First-principles data

Zr2TiNiSi4 (Pm), ε_biax = -4.5% in the (100) plane, all other strains zero by GGA-PBE → density of electronic states g(E) within roughly 0.2 eV on either side of the Fermi level 0.471 states/eV per atom, E_strained − E_unstrained 71.17 meV per atom, avg. in-plane stress (+ = tension) -18.03 GPa
LaSO (Cmce), -0.75% (001) biaxial strain by HSE06@PBE → calculated electronic band gap 2.6 eV [experiment: LaSO (Cmce): optical gap 2.56 eV (the onset of absorption within the sulphur pairs, at an unstated temperature, by diffuse reflectance, on a powder)]